Computed values

1. Cd7S3SeTe3 [R3m]: HSE06 V/N 30.0 A^3/atom
2. Pd2CuIn [I4/mmm]: HSE12 V/N 15.3 A^3/atom
3. ordered BaTe0.75Se0.25 [Pm-3m]: HSE12 V/N 41.8 A^3/atom
4. ZrIrCoAl [F-43m], ε_biax = +1.2% in the (001) plane: MACE-MPA-0 (machine-learned potential) V/N 15.3 A^3/atom
5. La6MnZnN2 [I4/mmm]: MACE-MPA-0 (machine-learned potential) V/N 24.7 A^3/atom
6. YCoAl5 [P4/mmm], +2% [100] uniaxial strain: PBEsol V/N 17.1 A^3/atom
7. In4GaAlNP5 [Cm]: PBEsol V/N 21.9 A^3/atom
8. NiAs-type PtSn [P63/mmc], ε_biax = +0.8% in the (11-20) plane: revTPSS V/N 20.2 A^3/atom [experiment: unstrained PtSn (P63/mmc): volume 19.78 Å³/atom (diffraction)]
9. Fr2MoAgBr6 [Fm-3m]: r2SCAN V/N 33.1 A^3/atom
10. zinc-blende beryllium telluride: MACE-MPA-0+D3(BJ) (machine-learned potential) V/N 22.3 A^3/atom
11. Ni4MgIn5Sn2 [P-42m]: PET-OMat-S (machine-learned potential) V/N 20.0 A^3/atom
12. Ag4Au4Ge [I4/mmm]: MS-B86bl V/N 17.1 A^3/atom